WCoRu3 (No. 8) / DFT-r2SCAN / lattice constant a: 8.417 Å / lattice constant b: 3.764 Å / lattice constant c: 5.959 Å / density: 13.52 g/cm³ / mean distance to the nearest neighbour: 2.598 Å / β of the conventional cell: 134.7 °
iron antimonate (FeSbO4) (No. 88), pressurized to 6 GPa / DFT-r2SCAN / lattice constant a: 4.848 Å / lattice constant c: 10.50 Å / density: 6.499 g/cm³ / mean distance to the nearest neighbour: 1.921 Å / mean distance from the Sb site to its 8 nearest neighbours: 2.162 Å [observed: FeSbO4 (rutile, P42/mnm) at ambient pressure: density 6 g/cm³ (powder)]
cubic inverse perovskite Ca3SiO / DFT-r2SCAN / lattice constant a: 4.707 Å / density: 2.617 g/cm³ / mean distance to the nearest neighbour: 2.548 Å
AsNO2F6 (No. 12), pressurized to 1 GPa / HSE06+D3 / lattice constant a: 8.741 Å / lattice constant b: 5.748 Å / lattice constant c: 4.936 Å / density: 3.147 g/cm³ / mean distance to the nearest neighbour: 1.553 Å / mean distance from the As site to its 6 nearest neighbours: 1.739 Å
W4Ir2PtAg (No. 25), biaxial ε_∥ = +0.5%, (001) plane / DFT-r2SCAN / lattice constant a: 2.777 Å / lattice constant b: 4.511 Å / lattice constant c: 9.814 Å / density: 19.22 g/cm³ / mean distance to the nearest neighbour: 2.765 Å / shortest distance from Ir to its first shell of neighbours: 2.754 Å
Sr2NbN3 (No. 15) / DFT-r2SCAN / lattice constant a: 6.021 Å / lattice constant b: 11.25 Å / lattice constant c: 12.57 Å / density: 4.840 g/cm³ / mean distance to the nearest neighbour: 2.149 Å / β of the conventional cell: 92.50 ° [observed: a = 5.986, b = 11.227, c = 12.546 Å (cell quoted from ICSD 51028, on the paper's own axes)]
Y2IrNi3 (No. 166) / DFT-r2SCAN / lattice constant a: 5.044 Å / lattice constant c: 12.87 Å / density: 9.592 g/cm³ / mean distance to the nearest neighbour: 2.682 Å
K3NaAu2As2 (No. 6) / DFT-HSE06 / lattice constant a: 6.092 Å / lattice constant b: 6.145 Å / lattice constant c: 6.297 Å / density: 4.983 g/cm³ / mean distance to the nearest neighbour: 2.899 Å / β of the conventional cell: 104.8 °
BaRu2SiP (No. 107), -3% uniaxial deformation along [001] / DFT-r2SCAN / lattice constant a: 4.178 Å / lattice constant c: 11.33 Å / density: 6.694 g/cm³ / mean distance to the nearest neighbour: 2.546 Å / shortest distance from Ru to its first shell of neighbours: 2.314 Å / longest distance from Ru to its first shell of neighbours: 2.347 Å
Si3C2Sn (No. 156), pressurized to 12 GPa / DFT-r2SCAN / lattice constant a: 3.371 Å / lattice constant c: 17.18 Å / density: 4.460 g/cm³ / mean distance to the nearest neighbour: 1.974 Å / shortest distance from C to its first shell of neighbours: 1.831 Å / longest distance from C to its first shell of neighbours: 2.162 Å
CrVO4-type aluminum phosphate / DFT-r2SCAN / lattice constant a: 5.101 Å / lattice constant b: 7.561 Å / lattice constant c: 5.981 Å / density: 3.511 g/cm³ / mean distance to the nearest neighbour: 1.575 Å [observed: AlPO4 (rhombohedral): density 2.56 g/cm³ (298 K)]
HfPtGe (No. 62), biaxial ε_∥ = +0.5%, (010) plane / DFT-r2SCAN / lattice constant a: 6.669 Å / lattice constant b: 3.943 Å / lattice constant c: 7.701 Å / density: 14.64 g/cm³ / mean distance to the nearest neighbour: 2.595 Å / shortest distance from Hf to its first shell of neighbours: 2.755 Å [observed: HfPtGe (Pnma): a = 6.603, b = 3.95, c = 7.617 Å (quoted from experiment, on the paper's own axes)]
Ca2Co2NiGe2 (Pmma) / DFT-PBE / lattice constant a: 9.078 Å / lattice constant b: 3.942 Å / lattice constant c: 7.099 Å
CdGa3 (Cmmm), -2% uniaxial strain along [010] / DFT-r2SCAN / lattice constant a: 6.432 Å / lattice constant b: 8.142 Å / lattice constant c: 2.903 Å / density: 7.026 g/cm³ / mean distance to the nearest neighbour: 2.903 Å / shortest distance from Ga to its first shell of neighbours: 2.903 Å
LuV4Cu3O12 (No. 204) / DFT-r2SCAN / lattice constant a: 7.275 Å / density: 6.567 g/cm³ / mean distance to the nearest neighbour: 1.958 Å
RuRh2In3 (No. 139), biaxial ε_∥ = +1.5%, (001) plane / DFT-r2SCAN / lattice constant a: 4.600 Å / lattice constant c: 18.97 Å / density: 10.78 g/cm³ / mean distance to the nearest neighbour: 2.784 Å / shortest distance from Rh to its first shell of neighbours: 2.782 Å / longest distance from Rh to its first shell of neighbours: 2.798 Å
SiO2 (P6322) / DFT-HSE06 / lattice constant a: 5.093 Å / lattice constant c: 8.552 Å / density: 2.077 g/cm³ / mean distance to the nearest neighbour: 1.604 Å / shortest distance from O to its first shell of neighbours: 1.601 Å / longest distance from O to its first shell of neighbours: 1.608 Å [observed: a = 5.01 Å (β-tridymite (intermediate)); SiO2 (phase not stated): density 2.6 g/cm³ (not fused silica)]
Al4N2AsBi (No. 156), pressurized to 10 GPa / DFT-r2SCAN / lattice constant a: 3.151 Å / lattice constant c: 14.18 Å / density: 5.716 g/cm³ / mean distance to the nearest neighbour: 2.114 Å / mean distance from the Bi site to its 10 nearest neighbours: 3.149 Å
Mn3Fe3Pt2Ni2 (No. 99), pressurized to 3 GPa / DFT-PBEsol / lattice constant a: 2.702 Å / lattice constant c: 16.50 Å / density: 11.58 g/cm³ / mean distance to the nearest neighbour: 2.475 Å / shortest distance from Pt to its first shell of neighbours: 2.616 Å / longest distance from Pt to its first shell of neighbours: 2.702 Å
Ba6Ni5O15 (No. 155) / DFT-r2SCAN / lattice constant a: 9.931 Å / lattice constant c: 12.72 Å / density: 6.222 g/cm³ / mean distance to the nearest neighbour: 2.033 Å [observed: a = 9.889, c = 12.867 Å]
SrCaCu2As2 (No. 164) / DFT-r2SCAN / lattice constant a: 4.207 Å / lattice constant c: 8.254 Å / density: 5.312 g/cm³ / mean distance to the nearest neighbour: 2.678 Å / shortest distance from Ca to its first shell of neighbours: 3.106 Å / longest distance from Ca to its first shell of neighbours: 3.128 Å
CrFeH (No. 51), biaxial ε_∥ = -0.75%, (100) plane / DFT-r2SCAN / lattice constant a: 4.112 Å / lattice constant b: 2.561 Å / lattice constant c: 4.332 Å / density: 7.923 g/cm³ / mean distance to the nearest neighbour: 1.799 Å / shortest distance from Cr to its first shell of neighbours: 1.850 Å
Cu2AlBSe4 (No. 82) / DFT-PBEsol / lattice constant a: 5.382 Å / lattice constant c: 10.45 Å / density: 5.277 g/cm³ / mean distance to the nearest neighbour: 2.198 Å
SnTi3C2Se2 (P3m1), at 4 GPa / DFT-r2SCAN / lattice constant a: 3.284 Å / lattice constant c: 12.79 Å / density: 6.177 g/cm³ / mean distance to the nearest neighbour: 2.302 Å / shortest distance from Sn to its first shell of neighbours: 2.460 Å / longest distance from Sn to its first shell of neighbours: 2.460 Å